| Formula | Symmetry | Case | Functional | Result | measured |
|---|---|---|---|---|---|
| cubic PTO | - | Pmmm initial structure | PBE | density ρ 8.080 g/cm³; avg. NN distance r$_{NN}$ 2.146 Å; lattice parameter a 3.964 Å; minimum nearest-neighbour distance for Pb 2.803 Å | a = 3.97 Å (cubic); PbTiO3 (tetragonal perovskite, P4mm): density = 7.97 g/cm³ |
| tetragonal aluminium tantalate | I$\bar{4}$m2 | - | PBE | density ρ 6.394 g/cm³; avg. NN distance r$_{NN}$ 1.951 Å; lattice parameter a 3.838 Å; unit-cell parameter c 9.586 Å; mean bond length between the Al site and its 6 nearest neighbours 1.952 Å | AlTaO4 (alumotantite, Pbcn): density = 7.47 g/cm³ |
| trigonal Pb$_2$Hg$_3$Zn$_3$S$_8$ | P3m1 | - | PBE | density ρ 5.838 g/cm³; avg. NN distance r$_{NN}$ 2.500 Å; lattice parameter a 4.083 Å; unit-cell parameter c 28.94 Å; mean bond length between the Pb site and its 4 nearest neighbours 2.848 Å | - |
| IrCoSi4 | P4/mmm | - | PBEsol | density ρ 7.303 g/cm³; avg. NN distance r$_{NN}$ 2.330 Å; lattice parameter a 3.802 Å; unit-cell parameter c 5.717 Å; mean bond length between the Ir site and its 8 nearest neighbours 2.457 Å | - |
| tetragonal Ta$_3$Nb$_4$N$_7$ | I4/mmm | I4/mmm chemical order, 19% hetero-pairs | PBE | density ρ 11.10 g/cm³; avg. NN distance r$_{NN}$ 2.192 Å; lattice parameter a 3.109 Å; unit-cell parameter c 31.33 Å | - |
| MgCu2-type ZrV$_2$ | - | biaxially strained by +0.5% in the (110) plane | PBEsol | density ρ 6.711 g/cm³; avg. NN distance r$_{NN}$ 2.701 Å; shortest V–neighbor distance in the first coordination shell 2.543 Å; longest center-to-vertex distance in the V coordination polyhedron 2.577 Å; out-of-plane strain ε$_⊥$ for the (110) orientation -0.852 % | unstrained ZrV2 (Fd-3m): density = 6.4 g/cm³ |
| double perovskite MoCoBa₂O₆ | - | - | PBE | density ρ 6.509 g/cm³; avg. NN distance r$_{NN}$ 2.150 Å; lattice parameter a 8.124 Å; mean bond length between the Co site and its 6 nearest neighbours 2.113 Å | a = 8.088 Å (295 K, powder X-ray diffraction) |
| B2 TiRu | Pm$\bar{3}$m | +3% [001] uniaxial strain | PBEsol | density ρ 8.628 g/cm³; avg. NN distance r$_{NN}$ 2.651 Å; shortest Ru–neighbor distance in the first coordination shell 2.651 Å; longest center-to-vertex distance in the Ru coordination polyhedron 2.651 Å; average transverse strain -0.729 % | - |
| tetragonal LaLuSc$_2$O$_6$ | I$\bar{4}$2m | - | PBE | density ρ 6.463 g/cm³; avg. NN distance r$_{NN}$ 2.132 Å; lattice parameter a 5.652 Å; unit-cell parameter c 8.040 Å; mean bond length between the Lu site and its 4 nearest neighbours 2.270 Å | - |
| hexagonal LaAuIn | P$\bar{6}$2m | - | PBE | density ρ 9.633 g/cm³; avg. NN distance r$_{NN}$ 3.038 Å; lattice parameter a 7.903 Å; unit-cell parameter c 4.309 Å; mean bond length between the Au site and its 9 nearest neighbours 3.111 Å | a = 7.727, c = 4.315 Å (Fe2P type, X-ray powder diffraction) |
| monoclinic ZrWSe$_2$Te$_2$ | P2/m | - | PBEsol | density ρ 7.999 g/cm³; avg. NN distance r$_{NN}$ 2.641 Å; lattice parameter a 6.160 Å; unit cell dimension b 3.512 Å; unit-cell parameter c 6.605 Å; angle β between the conventional lattice vectors a and c 91.36 ° | - |
| Al2S3 | Cc | - | PBEsol | density ρ 2.343 g/cm³; avg. NN distance r$_{NN}$ 2.226 Å; lattice parameter a 11.17 Å; unit cell dimension b 6.409 Å; unit-cell parameter c 6.980 Å; angle β between the conventional lattice vectors a and c 121.6 ° | Al2S3 (wurtzite, P63mc): density = 2.55 g/cm³ |
| SrAl2TiO6 | I-42m | - | PBEsol | density ρ 4.810 g/cm³; avg. NN distance r$_{NN}$ 1.958 Å; lattice parameter a 5.184 Å; unit-cell parameter c 7.333 Å; mean bond length between the Ti site and its 4 nearest neighbours 1.989 Å | - |
| HfSiC2 | P3m1 | P3m1 order with 38% unlike pairs | PBEsol | density ρ 7.383 g/cm³; avg. NN distance r$_{NN}$ 1.968 Å; lattice parameter a 3.300 Å; unit-cell parameter c 22.00 Å | - |
| BaSrZrNbO6 | F-43m | +1.6% biaxial strain in the (110) plane | PBEsol | density ρ 5.981 g/cm³; avg. NN distance r$_{NN}$ 2.196 Å; shortest Sr–neighbor distance in the first coordination shell 2.861 Å; longest center-to-vertex distance in the Sr coordination polyhedron 2.965 Å; out-of-plane strain ε$_⊥$ for the (110) orientation -1.257 % | - |
| rhombohedral Mg$_2$TiSiO$_6$ | R$\bar{3}$ | R$\bar{3}$ chemical order, 0% hetero-pairs | r²SCAN | density ρ 3.861 g/cm³; avg. NN distance r$_{NN}$ 1.859 Å; lattice parameter a 4.886 Å; unit-cell parameter c 27.53 Å | - |
| tetragonal K$_2$SrH$_2$Br$_2$ | P4/mmm | - | r2SCAN+D3(BJ) | density ρ 2.446 g/cm³; avg. NN distance r$_{NN}$ 2.822 Å; lattice parameter a 4.674 Å; unit-cell parameter c 10.18 Å; mean bond length between the Sr site and its 4 nearest neighbours 2.337 Å | - |
| hexagonal SnMo$_3$S$_8$ | P$\bar{6}$m2 | - | PBE+D3(BJ) | density ρ 5.004 g/cm³; avg. NN distance r$_{NN}$ 2.447 Å; lattice parameter a 3.258 Å; unit-cell parameter c 23.93 Å; mean bond length between the Sn site and its 6 nearest neighbours 2.512 Å | - |
| Ag2GeS3 | Cc | - | PBE | density ρ 4.645 g/cm³; avg. NN distance r$_{NN}$ 2.337 Å; lattice parameter a 6.848 Å; unit cell dimension b 12.36 Å; unit-cell parameter c 6.774 Å; angle β between the conventional lattice vectors a and c 106.4 ° | Ag2GeS3 (orthorhombic, Cmc21): density = 4.828 g/cm³ (calculated from lattice parameters, X-ray) |
| orthorhombic La$_2$Sc$_4$InGaN$_8$ | Cmmm | - | PBEsol | density ρ 5.949 g/cm³; avg. NN distance r$_{NN}$ 2.222 Å; lattice parameter a 6.815 Å; unit cell dimension b 9.059 Å; unit-cell parameter c 6.819 Å; mean bond length between the La site and its 6 nearest neighbours 2.414 Å | - |
| cubic dicobalt silicide | Fm$\bar{3}$m | AFM, alternating (110) planes | PBE | density ρ 6.625 g/cm³; avg. NN distance r$_{NN}$ 2.282 Å | Co2Si (Pnma): density = 7.28 g/cm³ (273 K) |
| B2 nickel monoaluminide | Pm$\bar{3}$m | - | PBE | density ρ 5.882 g/cm³; avg. NN distance r$_{NN}$ 2.504 Å; lattice parameter a 2.892 Å; mean bond length between the Al site and its 8 nearest neighbours 2.504 Å | density = 5.86 g/cm³, a = 2.881 Å (B2) |
| Hg3GaN | Pm-3m | - | PBEsol | density ρ 11.07 g/cm³; avg. NN distance r$_{NN}$ 2.537 Å; lattice parameter a 4.686 Å; mean bond length between the Hg site and its 2 nearest neighbours 2.343 Å | - |
| BaSrZr2O6 | Pmm2 | - | PBEsol | density ρ 5.833 g/cm³; avg. NN distance r$_{NN}$ 2.211 Å; lattice parameter a 4.150 Å; unit cell dimension b 8.294 Å; unit-cell parameter c 4.163 Å; mean bond length between the Zr site and its 6 nearest neighbours 2.078 Å | - |
| tetragonal Pb$_2$ZrRuO$_6$ | P4/mmm | - | r²SCAN | density ρ 8.669 g/cm³; avg. NN distance r$_{NN}$ 2.169 Å; lattice parameter a 4.073 Å; unit-cell parameter c 8.113 Å; mean bond length between the Pb site and its 12 nearest neighbours 2.877 Å | - |
| monoclinic GeTi$_3$O$_8$ | P2/m | - | PBEsol | density ρ 4.681 g/cm³; avg. NN distance r$_{NN}$ 1.924 Å; lattice parameter a 4.566 Å; unit cell dimension b 2.926 Å; unit-cell parameter c 9.141 Å; angle β between the conventional lattice vectors a and c 90.22 ° | - |
| NiAs-type titanium monotelluride | - | - | PBEsol | density ρ 7.146 g/cm³; avg. NN distance r$_{NN}$ 2.758 Å; lattice parameter a 3.610 Å; unit-cell parameter c 7.226 Å; mean bond length between the Te site and its 6 nearest neighbours 2.758 Å | a = 3.834, c = 6.39 Å (NiAs type, 298 K) |
| hexagonal rhodium monotelluride | P6$_3$mc | - | PBEsol | density ρ 8.487 g/cm³; avg. NN distance r$_{NN}$ 2.511 Å; lattice parameter a 3.572 Å; unit-cell parameter c 8.163 Å; minimum nearest-neighbour distance for Rh 2.511 Å | - |
| tetragonal Sr$_2$PbTiO$_6$ | P4mm | - | PBEsol | density ρ 6.204 g/cm³; avg. NN distance r$_{NN}$ 2.089 Å; lattice parameter a 3.913 Å; unit-cell parameter c 9.201 Å; minimum nearest-neighbour distance for Pb 2.100 Å | - |
| monoclinic Hf$_3$Ge$_3$N$_8$ | C2 | - | r²SCAN | density ρ 8.265 g/cm³; avg. NN distance r$_{NN}$ 1.886 Å; lattice parameter a 9.564 Å; unit cell dimension b 7.528 Å; unit-cell parameter c 6.695 Å; angle β between the conventional lattice vectors a and c 133.8 ° | - |
| cubic Rb$_4$VS$_4$ | P$\bar{4}$3m | biaxially strained by +2% in the (110) plane | PBE | density ρ 2.799 g/cm³; avg. NN distance r$_{NN}$ 2.733 Å; shortest V–neighbor distance in the first coordination shell 2.251 Å; longest center-to-vertex distance in the V coordination polyhedron 2.251 Å; out-of-plane strain ε$_⊥$ for the (110) orientation -1.524 % | - |
| tetragonal PbSc$_2$SnO$_6$ | P4/mmm | - | PBE | density ρ 6.217 g/cm³; avg. NN distance r$_{NN}$ 2.194 Å; lattice parameter a 4.088 Å; unit-cell parameter c 8.181 Å; mean bond length between the Sc site and its 6 nearest neighbours 2.053 Å | - |